First-principles data

r2SCAN meta-GGA run on triclinic WZn15Sn16As24N8 (P1) finished: magnetic moment per atom = 0.00 μB/atom
r2SCAN meta-GGA run on tetragonal Ca4ZnO5 (I4) finished: DOS effective mass of electrons m_de = 0.44 mₑ, density of states effective mass of holes m_dh = 15.33 mₑ, minimum energy separation to the next conduction band for states near the CBM = 1.98 eV, lightest principal electron mass = 0.45 mₑ, heaviest principal electron mass = 0.46 mₑ, magnitude of the exchange splitting of the conduction band edge = 0.00 eV
r²SCAN+rVV10, against HSE06's band edges run on rhombohedral ordered MgTe0.5Se0.5 (R3m), H_i defect finished: depth ΔE of the deepest defect level from the closer of E_c and E_v = 1.08 eV, donor transition level below the conduction band minimum = 1.55 eV, acceptor ionization energy ΔE_A from the valence band edge = 1.08 eV, formation energy of H_i⁺ at the VBM = 0.86 eV
r2SCAN meta-GGA run on rhombohedral Na6Ag7 (R-3m) finished: volume = 21.9 Å³/atom
r2SCAN meta-GGA run on monoclinic Mn9Co8ZnAl18 (C2/m) finished: magnetic moment per atom = 0.66 μB/atom
r2SCAN meta-GGA run on monoclinic Sc3BC3 (C2/m), (100) face finished: work function φ = 3.66 eV
HSE06 hybrid DFT run on cubic Sc3AlO6 (Ia-3) finished: calculated E_g^dir = 4.80 eV
r²SCANh run on tetragonal Sr20BiAu7O32 (I-42m) finished: magnetic moment per atom = 0.00 μB/atom
r2SCAN meta-GGA run on monoclinic NiPt3Si4 (P2_1/m), (012) face (remark: on (012), with the saddle 0.47 eV below the gas) finished: kinetic barrier to dissociative adsorption of H2S gas with the r2SCAN meta-GGA = 0.00 eV
DD-r²SCANH with spin-orbit coupling run on monoclinic strontium germanate (P2_1/c) finished: calculated band gap = 6.90 eV [expt.: SrGeO3 (cubic perovskite, Pm-3m): band gap = 2.7 eV]
r2SCAN meta-GGA run on tetragonal Y3Ge2 (P4/mbm), (210) face finished: work function φ = 2.71 eV
r2SCAN meta-GGA run on monoclinic Ca5(BO3)3F (Cm) finished: modulus of rigidity (G) = 37 GPa, Young's modulus (Y) = 97 GPa